PBEsol predicts that a hexagonal ScTlS2(11-20) slab (space group P63/mmc, no. 194) (3.7 Å thick layer) has a valence band maximum below the vacuum level of 5.77 eV.

PBEsol gives a trigonal PtZnSn2(10-10) slab (space group P-3m1, no. 164) (7.6 Å thick layer) an electron work function of 4.25 eV.

r2SCAN predicts that jadeite (NaAlSi2O6) (space group C2/c) has a calculated band gap of 6.01 eV.

PET-OMAD-S (machine-learned potential) predicts that LiZnPSe4 (space group I-4) has a ΔHf of -0.48 eV per atom.

r2SCAN predicts that neutral V_Ge (next to 2 Ge, 3 Si and 5 W) in monoclinic WGeSi (space group Cm, no. 8) (supercell size: 36 atoms) has a density of states within about 0.4 eV of the Fermi energy of 0.290 states/eV per atom.

revPBE gives a hexagonal close-packed Pd(10-10) slab (9.4 Å thick layer) a calculated band gap of 0.00 eV. When bulk Pd (phase not stated) is measured, the band gap is 0 eV (a metal, no gap).

HSE06@PBE gives the (001) surface of KF (space group Fm-3m) (8.1 Å film) a calculated direct gap Eg,dir of 7.084 eV. In experiments on bulk KF (rocksalt, Fm-3m), the band gap is 10.7 eV.

r2SCAN gives neutral V_C in Nb2CAs MAX phase (supercell size: 32 atoms) a mean outward relaxation of the nearest neighbours around the defect of 0.025 angstrom and a displacement d_max of the most displaced host atom of 0.037 angstrom.

rVV10 gives a (110) surface slab of Co2Pd (≈7-Å-thick layer, film plane {100} in the underlying cubic frame, outermost Pd exchanged for Cu) an electron work function of 4.91 eV.

MACE-MPA-0 (machine-learned potential) gives cubic Al3InP4 (space group P-43m, no. 215) an InP–AlP mixing energy (F-43m endmembers as reference) of 9.815 meV atom⁻¹.

PBEsol gives a beta-BeO(001) slab (6.7 Å thick layer) a calculated band gap of 5.28 eV. In the lab, bulk BeO (P63mc) shows a band gap of 10.6 eV.

PET-MAD-S 1.6 (machine-learned potential) gives a monoclinic Nb2Mo3(100) slab (space group C2/m, no. 12) (6.5 Å thick layer) a surface energy per unit area of 2.96 J/m^2.

r²SCAN+rVV10 gives F_O (next to 2 Re) in tetragonal ReMoO6 (space group P4mm, no. 99) (16.7% F-doped) a density of states within about 0.4 eV of the Fermi energy of 0.303 states/eV per atom.

PBEsol gives Cs3KP2O6F2 (space group Pmn21) a ΔHf of -2.48 eV per atom.

PBE+D3(BJ) gives orthorhombic WMoSe2Te2 (space group Pmn21, no. 31) a shear modulus (VRH average) of 30.12 GPa, an E_VRH of 74.83 GPa and a polycrystalline Poisson's ratio ν (Hill average) of 0.242.

LDA predicts that Al_Ni (site 2 of 2) in monoclinic RuCoNi2Si8 (space group P2/m, no. 10) (sublattice concentration 1/4) has a density of states within about 0.4 eV of the Fermi energy of 0.326 states/eV per atom.

PBEsol predicts that orthorhombic CaPbTi2O6 (space group Pmm2, no. 25) has a direction-averaged optical dielectric constant of 5.788 and a directionally averaged long-wavelength refractive index of 2.406.

PBE+D3 gives K4NaCl5 (space group I4/m) (remark: doubtful: it includes the strain energy of another functional's geometry) a ΔHf of -2.05 eV per atom.

PBE+D3(BJ) gives a two-dimensional (2D) nanosheet of alpha-PtO2 (space group P-3m1, no. 164) (4-layer stack) a calculated band gap of 1.40 eV. Experiment gives PtO2 (P-3m1) a band gap of 1.8 eV (nanostructure, quoted from Jin et al.).

vdW-DF-cx predicts that a rock-salt NaCl(001) slab (8.4 Å thick layer) has a surface energy per unit area of 0.30 J/m^2. As measured, it has a surface energy of 0.3 J/m² ((001) face, extrapolated to 0 K, cleavage or contact angle).

PET-OMat-S (machine-learned potential) predicts that the (110) surface of Fe2CoMn (space group P4/mmm) (5.9 Å film) has a surface energy per unit area of 2.45 J/m^2.

LDA gives the (001) surface of ScInN2 (space group I41/amd) (4.5 Å film) a surface energy per unit area of 1.21 J/m^2.

PBE+D3(BJ) predicts that trigonal Sn2S3Se (space group P3m1, no. 156) has a lattice parameter a of 3.710 angstrom and a unit cell dimension c of 23.44 angstrom.

PBEsol predicts that Ge11AsSi4 (space group Cm) (middle pair) (remark: doubtful) has an E_int of the pair (< 0 for attraction) of 0.032 eV.

PBEsol gives neutral Cu_i in orthorhombic Na2MnCl4 (space group Pbam, no. 55) (supercell size: 28 atoms) a net spin magnetization integrated over the cell of 19 Bohr magnetons and a maximum local spin moment of 4.175 Bohr magnetons.

PET-MAD-S 1.6 (machine-learned potential) predicts that monoclinic SrTaNb2C6 (space group Cm, no. 8) has a shear modulus (VRH average) of 42.03 GPa, an E_VRH of 116.5 GPa, a frequency of the highest optical mode at Γ in the computed cell of 1399 1/cm and a SrNb3C6–SrTa3C6 mixing energy (R3m endmembers as reference) of -1.278 meV atom⁻¹.

PBEsol gives Pb_Al in monoclinic Sr2AlTaO6 (space group C2/m, no. 12) (sublattice concentration 1/4) (remark: doubtful) a net spin magnetization integrated over the cell of 0.106 Bohr magnetons and a maximum local spin moment of 0.032 Bohr magnetons.

PBE+D3(BJ) gives a sheet of 14H-CdI2 (space group P3m1) (3 layers) a valence band maximum below the vacuum level of 6.24 eV.

HSEsol gives a two-dimensional (2D) nanosheet of WMoTe3S (remark: doubtful) an electron affinity χ of 3.95 eV.

PBE gives a tetragonal Cu2TlSe2(101) slab (space group I4/mmm, no. 139) (3.7 Å thick layer) (remark: doubtful) a density of states within about 0.2 eV of the Fermi energy of 0.264 states/eV per atom.

PBE predicts that a monoclinic CrFe4(100) slab (space group C2/m, no. 12) (11.4 Å thick layer) (remark: doubtful) has an electron work function of 3.70 eV.

rigid-ion Morse (force field) predicts that a monoclinic MgZnO2(010) slab (space group C2/m, no. 12) (4.5 Å thick layer) has a surface energy per unit area of 2.02 J/m^2.